Simulation summary

In the lab, NiSi2 (Fm-3m) shows a volume of 13.17 Å³/atom (diffraction).
Task: estimate the DFT (LDA) result for NiSi2 (nickel disilicide) (space group No. 58).
Answer: mean atomic volume 13 A^3/atom